First-principles data

Rb3KI4 (Pm-3m) was studied in G0W0 from r²SCAN (with r²SCAN's spin-orbit coupling added), where its minimum vertical band gap from one-shot GW with spin-orbit coupling equals 6.17 eV and its calculated offset of the smallest direct gap above the band gap in G0W0 with SOC equals 0.00 eV.
Within DFT-HSE06, trigonal Mg2PbBi2 (P-3m1) is found to have a calculated Eg (direct) of 0.66 eV.
Within r²SCAN+rVV10, tetragonal HfTaTe (P4/nmm) is found to have a formation energy per atom of -0.5 eV per atom.
rhombohedral CdPtF6 (R-3) was studied in DFT-r2SCAN, where its formation energy per atom equals -1.9 eV per atom.
MgAl2Te2Se2 (R-3m) was studied in r²SCAN+rVV10, where its formation energy per atom equals -0.9 eV per atom.
orthorhombic SiAsH (Cmc2_1) was studied in r²SCAN+rVV10, where its magnetization M equals 0.0 μB/atom.
Within r²SCAN+rVV10, PbTeO3 (P21/c) (remark: without LO-TO splitting) is found to have a top zone-centre optical mode of 744 cm⁻¹.
Within r²SCAN, for the best-conducting or the mean polarisation, Mg2Sb (F-43m) is found to have an interband onset energy (interband ε₂ = 1, best-conducting or average polarisation) of 0.99 eV and an energy of the first plasmon for the polarisation of highest conductivity or averaged over polarisations of 1.41 eV.
Within DFT-r2SCAN, tetragonal Ca2Mg5Pd3 (P4/mbm) is found to have a width of the photon-energy range with indefinite permittivity of 0.00 eV, a CIELAB chroma of 19, a CIE L* of 90, a red–green coordinate a* of -2, a CIELAB yellow-blue coordinate b* of 19 and a minimum principal-axis plasma energy ħω_p,min of 4.39 eV.
Zr3Ti2NiSb3 (P63/mcm) was studied in a learned potential, Reuss's bound at 300 K, on a structure that the potential relaxed and DFT didn't, where its KR (300 K, MLIP) equals 124.8 GPa.
theta-aluminum(III) oxide was studied in DFT-r2SCAN, where its magnetization M equals 0.0 μB/atom.
hexagonal CaAlSi (P-6m2) was studied in DFT-r2SCAN, where its calculated band gap equals 0.0 eV. In the lab, CaAlSi (P63/mmc) shows a band gap of 0 eV (a metal, no gap).
rhombohedral mercury monochloride (R3m) was studied in HSE06+D3, where its calculated band gap equals 2.3 eV. Measurements on HgCl (I4/mmm) find a band gap of 3.5 eV.
Within DFT-r2SCAN, cubic Mg2RuH6 (Fm-3m) is found to have an average volume per atom of 8 Å^3/atom.
perovskite calcium hafnium sulfide was studied in r²SCAN+rVV10, where its average volume per atom equals 21 Å^3/atom.
Within DFT-r2SCAN, monoclinic Cr2SeS2 (C2/c) is found to have a magnetization M of 1.2 μB/atom.
Within DFT-HSE06, Na2TiO3 (P-1) (remark: without LO-TO splitting) is found to have a top zone-centre optical mode of 663 cm⁻¹.
Within DFT-r2SCAN, monoclinic LaBiNb2O8 (C2) is found to have a density of 6.77 g cm⁻³, an energy relative to the most stable decomposition products of 11 meV atom⁻¹ and an atomisation energy per atom of 6.34 eV per atom.
Within DFT-r2SCAN, trigonal Ta2B3Se (P-3m1) is found to have a spin polarization of the current (negative for minority spin) of 0.0 %, a minimum plasma energy ħω_p over all directions of 1.21 eV, an ωp (maximum over directions) of 4.68 eV, a ρ × λ of 17.4 10⁻¹⁶ Ω m², a product of bulk resistivity and mean free path along the most favourable axis of 12.2 10⁻¹⁶ Ω m² and a ρλ figure of merit along the least favorable axis of 115.9 10⁻¹⁶ Ω m².
Within DFT-r2SCAN, monoclinic NaPS2 (C2/c) is found to have a density of 2.04 g cm⁻³, an energy relative to the most stable decomposition products of 26 meV atom⁻¹ and an atomisation energy per atom of 3.37 eV per atom.
Within r²SCAN+rVV10, trigonal Cs3Rb(TeO3)2 (P321) is found to have a formation energy per atom of -1.7 eV per atom.
Within r²SCAN, for the best-conducting or the mean polarisation, orthorhombic Rb2Bi2O5 (Pbam) (remark: above a zero of ε1 at 2.07 eV that is too damped to count) is found to have an energy of the first plasmon for the polarisation of highest conductivity or averaged over polarisations of 19.74 eV.
Within r²SCAN+rVV10, trigonal CaPb2As2 (P-3m1) is found to have a formation energy per atom of -0.6 eV per atom.
Within rev-vdW-DF2, Na2CuP (Cmcm) is found to have a magnetization M of 0.0 μB/atom.